How well do first-principles methods describe KCuHfF7 (Cmcm)?

### Volume
| source | value | notes |
|---|---|---|
| r2SCAN+U | 13.2 Å³/atom | calculated |
| r²SCAN | 13.24 Å³/atom | calculated |
| expt. | 13.37 Å³/atom | diffraction |